Computed values

DFT-LDA run on VMo2 (Cmcm) finished: N(E) within ~0.2 eV of EF = 0.552 states/eV per atom
PBEsol+DMFT run on MoOI2Cl2 (No. 1) finished: maximum long-time d-shell magnetic moment in the paramagnetic phase = 0.082 μ_B, highest instantaneous on-site magnetic moment of the d electrons = 1.697 μ_B, quasiparticle mass renormalization = 1.076
r2SCAN+rVV10 run on Ti2Co (No. 140), (100)-oriented surface, 8.7 Å thin film finished: calculated bandgap = 0.00 eV [experiment: bulk Ti2Co (Fd-3m): band gap = 0 eV (a metal, no gap)]
vdW-DF2 run on Ca2ZnGa3Al4 (No. 115), V_Ga^{0} (4-fold site), 30-atom simulation cell, with respect to the elemental phases (remark: doubtful: it includes the strain energy of another functional's geometry) finished: energy of formation = 0.04 eV
DFT-LDA run on Rh3Ni (Pmmm), (110) surface, 4.3 Å film (remark: doubtful: the smearing may have much effect on the result) finished: DOS spin polarization near EF = -0.78 %, largest on-site spin moment = 0.083 μ_B
r2SCAN meta-GGA run on Ca5MgS6 (No. 12) finished: volume = 22.3 Å³/atom
HSE06 hybrid DFT run on LiUO3 (No. 161) finished: largest on-site spin moment = 0.877 μ_B
DFT (PBEsol) run on Ta2W3Mo4 (No. 164), molybdenum-site vanadium (next to 1 Mo, 3 Ta and 4 W), 1 out of 16 finished: N(E) within ~0.4 eV of EF = 0.436 states/eV per atom
HSE06 hybrid DFT run on TaNb3Mo (No. 2) (remark: doubtful: it includes the strain energy of another functional's geometry) finished: formation enthalpy = -0.07 eV atom⁻¹
BLYP run on RhGa4 (No. 114), (110)-oriented surface, 10.5 Å thin film (remark: doubtful: the cells may differ in a second way, such as a distortion that only some of them made, so their differences needn't come from the stated change) finished: E_surf = 0.00 J/m2
HSE06 hybrid DFT run on Ti3Pd4In2 (P-3m1), (10-10) surface, 3.8 Å film finished: N(E) within ~0.2 eV of EF = 0.355 states/eV per atom, DOS spin polarization near EF = -8.00 %, largest on-site spin moment = 1.096 μ_B
DFT-LDA run on Fe6AlSi5 (No. 71), (001)-oriented surface, 17.5 Å thin film finished: N(E) within ~0.2 eV of EF = 0.603 states/eV per atom
r2SCAN+D3(BJ) run on AgAuSnTiTe4 (C2) finished: formation energy referenced to the Fmm2 phases of Ag2SnTiTe4 and Au2SnTiTe4 = 0.938 meV/atom
DFT (PBEsol) run on Ni7Ge2Si (No. 139), (100)-oriented surface, 7.2 Å thin film finished: N(E) within ~0.2 eV of EF = 0.757 states/eV per atom
r2SCAN meta-GGA run on K2HgSeTe (P21/m), (100) surface, 15.9 Å film finished: E_surf = 0.12 J/m2
HSE06+D3(BJ) run on CaSb2F12 (No. 5), 2D sheet, layer number N = 1 finished: electron affinity = 4.97 eV
r2SCAN meta-GGA run on CuIn3 (No. 11), (010)-oriented surface, 3.9 Å thin film (remark: doubtful) finished: N(E) within ~0.2 eV of EF = 0.847 states/eV per atom
HSE06 hybrid DFT run on Mg2Cu3Ga (No. 194), Sn_Ga, 16.7% Sn-doped finished: N(E) within ~0.4 eV of EF = 0.218 states/eV per atom
GFN1-xTB (tight binding) run on PbGeSi14C4 (No. 1) finished: volume = 18.0 Å³/atom
HSE12 run on BaFe2Si2 (I4/mmm), (100) surface, 8.1 Å film (remark: doubtful: it includes the strain energy of another functional's geometry) finished: E_surf = -0.93 J/m2
DFT (PBEsol) run on Cr3NAs (No. 140), (100)-oriented surface, 7.9 Å thin film (remark: doubtful: the cells may be in different spin or electronic states, so their differences needn't come from the stated change) finished: WF = 3.40 eV
r2SCAN+D3(BJ)-ATM run on Cu2ZnSiSe3Te (No. 8), V_Se^{0} (site 1 of 2), 32-atom simulation cell, with respect to the elemental phases finished: energy of formation = 2.99 eV
r2SCAN meta-GGA run on ordered YSc1.5In0.5N3 (No. 99), Cd_In, 1 out of 4 finished: a = 3.302 Å, c-axis lattice parameter = 14.11 Å, ⟨dNN⟩ (dopant site, 6-fold coordination) = 2.443 Å, lattice volume change on a per-atom basis = 0.259 %
vdW-DF2 run on sanguite (KCuCl3), (001)-oriented surface, 8.6 Å thin film (remark: not the ground state) finished: magnetic moment per atom = 0.03 μ_B/atom
r2SCAN meta-GGA run on Fe3Co2Pd (P4/mmm), (110) surface, 7.7 Å film finished: magnetic moment per atom = 2.19 μ_B/atom
HSE06 hybrid DFT run on TaAu2Cu (No. 123), Ta_Cu^{0}, 32-atom simulation cell, with respect to the elemental phases (remark: doubtful: it includes the strain energy of another functional's geometry) finished: energy of formation = 1.39 eV
PET-OMAD-S (machine-learned potential) run on TaNbO5 (No. 8) finished: volume = 18.0 Å³/atom
r2SCAN meta-GGA run on Ta2CrRu3 (No. 166) finished: formation enthalpy = -0.10 eV atom⁻¹
HSE06 hybrid DFT run on MgGa2Se2Te2 (No. 1), V_Ga^{0} (site 1 of 2), cell size N_atoms = 35 finished: calculated widest DOS gap near the Fermi level EF = 1.186 eV, calculated HOMO-LUMO energy gap ΔEHL = 1.186 eV, total magnetic moment per cell = 1 μ_B, largest on-site spin moment = 0.323 μ_B
r2SCAN meta-GGA run on NbCo3 (No. 166), (0001)-oriented surface, 8.2 Å thin film finished: magnetic moment per atom = 0.64 μ_B/atom
r2SCAN meta-GGA run on CsCuCoS2 (No. 119), (100)-oriented surface, 7.7 Å thin film finished: calculated bandgap = 0.00 eV
DFT (PBEsol) run on MnFe2Al (I4/mmm), Ag substituting for Mn, 1 in 8 finished: a = 3.983 Å, c-axis lattice parameter = 5.626 Å, ⟨dNN⟩ (dopant site, 8-fold coordination) = 2.504 Å, lattice volume change on a per-atom basis = 1.893 %